Computed values

We ran r²SCAN on ScHfSn (space group P63/mmc) and found that its maximum local magnetic moment is 0.26 μ_B, its magnetization is 0.11 T, its absolute spin polarisation at the Fermi level is 17 % and its energy gain of the FM state over the most stable alternative spin configuration is 4 meV per magnetic atom.

As measured, Sc2(SeO3)3 (P63/m) has a volume of 15.68 Å³/atom (diffraction). We ran r²SCAN+rVV10 on Sc<sub>2</sub>(SeO<sub>3</sub>)<sub>3</sub> (space group P6<sub>3</sub>/m) and found that its volume is 15.2 Å3/atom.

When TiNiSb (space group F-43m) is calculated with GGA-PBEsol, the incompressibility is 141 GPa.

We ran r²SCAN on the (010) surface of Na4GaAl2Si3O12I (space group Cc) and found that its E<sub>surf</sub> is 0.97 J/m^2.

When trirutile ZnSb<sub>2</sub>O<sub>6</sub> is calculated with r²SCAN's bands fitted to HSE06's (with spin-orbit coupling), the HSE06+SOC band gap of the bands used is 2.86 eV.

We ran r²SCAN on Sr4Nb25O40 (space group P2/m) and found that its modulus of rigidity (G) is 81 GPa and its Young modulus is 212 GPa.

We ran r²SCANh on Sr<sub>6</sub>CdHf(BO<sub>3</sub>)<sub>6</sub> (space group R-3) and found that its computed VBM–CBM gap is 5.81 eV.

We ran r²SCAN on HfZr<sub>5</sub>Si<sub>4</sub> (space group Amm2) and found that its volume is 18.6 Å3/atom.